First-principles data

Formula & Space group & System & Method & Calculated band gap [eV] & experiment \\
\hline
SnPb3S2Se2 & Pmm2, #25 & +1.5% [100] uniaxial strain, lateral dimensions fixed & HSEsol & 0.35 & - \\
cubic CoGe & - & ε_biax = -0.75% in the (111) plane & optPBE-vdW & 0.00 & unstrained CoGe (P213): band gap 0 eV (metallic, no gap) \\